When an aluminum substitutional on gallium (site 1 of 5) in ordered GaP0.4As0.6 (Cm, No. 8) (1 in 15) is calculated with PET-OMat-S (machine-learned potential), the substitution energy is -0.4 eV.
When a nanosheet of Se7 Te1 Ti3 Zr1 is calculated with PBEsol, the mean distance to the nearest neighbour is 2.558 Å, the height between the outermost atoms is 3.493 Å, the lattice constant a is 3.536 Å, the lattice constant b is 12.37 Å and the mean distance from Ti to its 6 nearest neighbours is 2.557 Å.
When a film with its surfaces parallel to the (001) planes of Nb1 Si4 W1 (about 12 Å thick, with As for the outermost Si) is calculated with revPBE, the density of states within about 0.2 eV of the Fermi level is 0.452 states/eV per atom.
We ran LDA on Pt2STe2Se (P3m1) and found that its computed band gap is 0.0 eV.
We ran PBE+D3(BJ) on an antimony substitutional on tin (next to 1 S and 5 Se) in S1 Se5 Sn2 Ti1 (Cm, No. 8) (1 in 6) and found that its substitution energy is 0.4 eV.
When monoclinic HfO2 (P21/c) is calculated with SevenNet-l3i5+D3(BJ) (machine-learned potential), the formation energy is -3.6 eV/atom. Experiment gives it a formation enthalpy of -1144.7 kJ/mol (monoclinic, 298 K).
We ran r²SCAN on a neutral missing tellurium atom (6-fold site) in Ge2 Pb1 Se1 Te2 (P3m1, No. 156) (24-atom cell, from the pure elements) and found that its formation energy is 2.1 eV.
When a neutral missing aluminum atom (site 1 of 5) in Al5 Ga1 P6 (Cm, No. 8) (36-atom cell) is calculated with PBE, the mean outward shift of the defect site's first shell of neighbours is -0.032 Å and the largest shift of a host atom is 0.046 Å.
When NbWO4 (Cmmm) is calculated with RPBE, the density of states within about 0.2 eV of the Fermi level is 0.501 states/eV per atom.
We ran PBEsol on a C1 Ge4 Si3(11-20) slab (R3m, No. 160) (3.7 Å film) and found that its computed band gap is 0.6 eV.
When a Fe(111) slab (Fm-3m, No. 225) (15.7 Å film) is calculated with r²SCAN (remark: doubtful), the work function is 5.2 eV. In experiments on Fe (Im-3m), the work function is 4.3 eV (single crystal, (111) face).
When Mo3 S3 Te5 W1 (P1, No. 1) is calculated with r2SCAN+rVV10, the lattice constant a is 3.402 Å, the lattice constant b is 5.864 Å and the lattice constant c is 14.05 Å.
We ran PBEsol on ordered AlP0.2As0.8 (I-4, No. 82) and found that its hole mass (harmonic mean over directions) is 0.257 m_e, its shear modulus (Hill average) is 40.59 GPa, its Young's modulus (Hill average) is 103.2 GPa, its elastic constant C11 is 120.8 GPa and its elastic constant C12 is 47.68 GPa.
We ran PBEsol on an ordered In0.5Sc0.5N(11-20) slab (P3m1, No. 156) (5.3 Å film) and found that its surface energy is 1.6 J/m2.
We ran PBE on a neutral Zn vacancy in ZnTe (I-4m2) (under -1% of biaxial strain in the (001) plane, 32-atom cell) and found that its net spin moment of the cell is 0.011 μB and its largest spin moment on one atom is 0.001 μB.
We ran PBEsol on a Mg1 O6 Sb2(100) slab (P42/mnm, No. 136) (4.7 Å film) and found that its ionization energy is 8.1 eV.
When Rh5 Ru1 (C2/m, No. 12) is calculated with PBEsol, the volume is 13 Å³/atom.
We ran PBEsol on Cr2 Hf3 N8 Ti3 (Immm, No. 71) (remark: doubtful: a reported test of magnetic order or of stability may not show what is said of it) and found that its net magnetic moment is 0.3 μB/atom.
When Hf2 O8 Ti1 Zr1 (P-42m, No. 111) is calculated with PBE, the volume is 11 Å³/atom.
When a Cd1 S1 Se1 Zn1(11-20) slab (P3m1, No. 156) (4.1 Å film) is calculated with revPBE, the computed band gap is 2.6 eV. Experiment gives Cd0.5Zn0.5S0.5Se0.5 (wurtzite, P63mc) a band gap of 2.45 eV (film, 300 K, optical transmission).
When a C1 Si1(10-10) slab (P63/mmc, No. 194) (7.4 Å film) is calculated with LDA (remark: doubtful), the work function is 6.2 eV. When C1 Si1 (phase not stated) is measured, the work function is 3.5 eV (effective Richardson value, thermionic emission).
We ran r²SCAN on In substituting for Au in AuBe (P213) (25% In) and found that its density of states within about 0.4 eV of the Fermi level is 0.212 states/eV per atom.
When an As2 Au1 Ba2 Pt1(11-20) slab (P-6m2, No. 187) (4.5 Å film) is calculated with PBE, the mean distance to the nearest neighbour is 2.699 Å, the distance between the film's outermost nuclei is 2.912 Å and the shortest distance between two atoms is 2.420 Å.
We ran MACE-MPA-0 (machine-learned potential) on an anti-CdI2-type Ti2O(10-10) slab (12.9 Å film) and found that its surface energy is 2.1 J/m2.
We ran PBE on Br substituting for Se in a sheet of SnSe2 (7.14% Br) and found that its work function is 5.3 eV.
We ran rSCAN on matlockite-type PrOCl and found that its net magnetic moment is 0.7 μB/atom.
When Co1 Fe3 Ti4 (Im-3m, No. 229) is calculated with EAM (force field), the shear modulus (Hill average) is 50.35 GPa, the Young's modulus (Hill average) is 134.8 GPa, the highest zone-centre vibration of the computed cell is 314.5 cm⁻¹, the energy of mixing from TiFe and TiCo in the Pm-3m structure is -7.446 meV/atom, the Poisson's ratio (Hill average) is 0.339 and the longitudinal speed of sound in a polycrystal is 5.786 km/s.
We ran PBEsol on Al1 O6 Sr2 Ta1 (P4/mcc, No. 124) (remark: doubtful) and found that its hole mass (harmonic mean over directions) is 2.820 m_e.
We ran PBE on neutral arsenic on the tungsten site in As4 Ta1 W1 (Cm, No. 8) (36-atom cell) and found that its density of states within about 0.4 eV of the Fermi level is 0.326 states/eV per atom.
When the (110) surface of Hf6C5 (C2/m) (9.3 Å film) is calculated with PBEsol, the density of states within about 0.2 eV of the Fermi level is 0.408 states/eV per atom.
We ran r²SCAN on an aluminum substitutional on silicon (next to 4 Ge) in C1 Ge3 Si2 (P3m1, No. 156) (1 in 8) and found that its substitution energy is 0.3 eV.
When neutral aluminum on the indium site in Al2 Ga1 In1 P4 (Pm, No. 6) (32-atom cell) is calculated with HSE06@PBE, the computed widest gap near the Fermi level is 2.171 eV and the computed gap between filled and empty levels is 2.171 eV.